Formula & Space group & Functional & Result & measured \\
\hline
monoclinic GdK$_3$F$_6$ & P2$_1$/c & r²SCANh & spin magnetic moment of Gd 6.85 μ_B & - \\
cubic In$_3$Gd & Pm-3m & AM05 & spin magnetic moment of Gd 6.98 μ_B & - \\
GdRh2 & Fd-3m & r²SCAN+rVV10 & spin magnetic moment of Gd 7.12 μ_B & - \\
tetragonal GdLiF$_4$ & I4$_1$/a & r²SCANh & spin magnetic moment of Gd 6.88 μ_B & - \\
perovskite ScGdO$_3$ & - & revPBE & spin magnetic moment of Gd 6.79 μ_B & - \\
orthorhombic AlGdO$_3$ & - & vdW-DF3-opt2 & spin magnetic moment of Gd 6.80 μ_B & ordered moment 6.1 μB (for Gd, below 0.83 of the Néel temperature, neutron diffraction) \\
perovskite MnGdO$_3$ & - & PBE0 & spin magnetic moment of Gd 6.87 μ_B; spin magnetic moment of Mn 3.29 μ_B & - \\
C15 GdFe2 & Fd-3m & AM05 & spin magnetic moment of Gd 7.19 μ_B; spin magnetic moment of Fe 1.75 μ_B & - \\
GdN & Fm-3m & PBE0 & spin magnetic moment of Gd 6.94 μ_B & GdN (Fm-3m): ordered moment 7 μB (film, 79.4 nm, for Gd, SQUID saturation magnetisation) \\
C14 Ru$_2$Gd & - & BLYP & spin magnetic moment of Gd 6.97 μ_B; spin magnetic moment of Ru 0.14 μ_B & - \\
Gd3Ga5O12 & Ia-3d & optB88-vdW & spin magnetic moment of Gd 6.83 μ_B & - \\
orthorhombic ScGdS$_3$ & Pnma & LDA & spin magnetic moment of Gd 6.86 μ_B & - \\
tetragonal GdC$_2$ & I4/mmm & r²SCAN+rVV10 & spin magnetic moment of Gd 6.93 μ_B & - \\
gadolinium ferrite perovskite & - & revPBE & spin magnetic moment of Gd 6.80 μ_B; spin magnetic moment of Fe 3.60 μ_B & - \\
cubic Gd$_2$O$_3$ & - & RPBE & spin magnetic moment of Gd 6.81 μ_B & - \\
orthorhombic GdSi & Pnma & optB88-vdW & spin magnetic moment of Gd 7.03 μ_B & - \\
orthorhombic PdGd & Cmcm & vdW-DF-cx & spin magnetic moment of Gd 6.97 μ_B & - \\
orthorhombic InGdBa$_2$Se$_5$ & Cmc2$_1$ & PBE & spin magnetic moment of Gd 6.89 μ_B & - \\
orthorhombic PtGd & Pnma & r²SCAN+rVV10 & spin magnetic moment of Gd 7.08 μ_B & - \\
GdIr2 & Fd-3m & vdW-DF2 & spin magnetic moment of Gd 6.96 μ_B & - \\
cubic Al$_2$Gd & Fd-3m & r2SCAN & spin magnetic moment of Gd 7.34 μ_B & - \\
zircon-type VGdO$_4$ & - & PBE+D3 & spin magnetic moment of Gd 6.82 μ_B & - \\
tetragonal NbGdBa$_2$O$_6$ & I4/m & r²SCAN0 & spin magnetic moment of Gd 6.88 μ_B & - \\
orthorhombic GaGd$_4$SbS$_9$ & Aea2 & vdW-DF2 & spin magnetic moment of Gd 6.88 μ_B & - \\